Q: What does GLLB-SC give for Ga2AlN3 in P3m1 (at 12 GPa)?
A: The hole mass (harmonic mean over directions) is 0.685 m_e.

Task: estimate the r²SCAN+rVV10 result for Ba3BPO3 in P6_3/mmc.
Answer: volume 22 Å³ per atom
Experimentally, it has a volume of 22.13 Å³/atom (diffraction).

Task: estimate the PET-OMAD-S (machine-learned potential) result for Sc2InGa3N6 in Pm (+1% biaxial strain in the (001) plane).
Answer: volume 11 Å³ per atom

Task: estimate the PET-OMAD-S+D3(BJ) (machine-learned potential) result for LiInW2O8 in P2.
Answer: volume 11 Å³ per atom
Experiment gives LiInW2O8 (C2/c) a volume of 11.47 Å³/atom (293 K, diffraction).